Simulation summary

Al4In3P3As4 (R3m) was studied in r2SCAN (remark: without LO-TO splitting), where its highest-frequency Γ mode without LO–TO splitting equals 446 cm^-1.

Within OFR2, ZnCd3Se4 (R3m) is found to have a V/N of 26.8 Å^3/atom.

InCuGe2O6 (R3) was studied in r2SCAN+rVV10, where its V/N equals 10.0 Å^3/atom.

TlNaCs2F6 (Fm-3m) was studied in HSE06 (remark: without LO-TO splitting), where its highest-frequency Γ mode without LO–TO splitting equals 460 cm^-1.

Co2GaGe (Fm-3m) was studied in r2SCAN, where its net spin moment equals 0.36 μB per atom.

AgPd (P-6m2) was studied in r2SCAN, where its basal-plane ρλ equals 8.164 10⁻¹⁶ Ω m² and its out-of-plane (c-axis) ρλ product equals 13.10 10⁻¹⁶ Ω m².

Within optPBE-vdW, Ag2AuIn (P4/mmm) is found to have a C13 of 69.95 GPa, a C33 of 97.26 GPa, a C44 of 22.48 GPa and a polycrystalline Poisson's ratio ν (Hill average) of 0.401.

anatase (TiO2) (under biaxial strain of +0.8% in the (001) plane) was studied in PET-OMat-S (machine-learned potential), where its V/N equals 11.8 Å^3/atom. Measurements on unstrained TiO2 (I41/amd) find a volume of 11.35 Å³/atom (298 K, diffraction).

Within vdW-DF2, Hf2O (P-3m1) is found to have a V/N of 16.3 Å^3/atom.

W2VSi6 (C222) was studied in HSE06 (remark: doubtful: it includes the strain energy of another functional's geometry), where its ΔEf equals -0.39 eV atom⁻¹.

Within LDA, CsNaMg2As2 (P4mm) is found to have a mh* (harmonic average over directions) of 0.546 m₀.

AcBr2I (Cmcm) was studied in DD-r2SCANH, where its computed electronic band gap equals 4.51 eV.

VTiRh6 (P4/mmm) was studied in PBEsol, where its ΔEf equals -0.53 eV atom⁻¹.

Hf2V3Co (R-3m) was studied in HSEsol+SOC, where its computed electronic band gap equals 0.00 eV.

K5Li3O4 (P-43m) was studied in HSE06, where its V/N equals 17.9 Å^3/atom.

Within PBEsol+D3(BJ), SiP (R-3m) (4.5 GPa) (remark: without LO-TO splitting) is found to have a highest-frequency Γ mode without LO–TO splitting of 571 cm^-1. In the lab, SiP (Cmc21) at ambient pressure shows a highest zone-centre phonon of 554 cm⁻¹ (polarised Raman).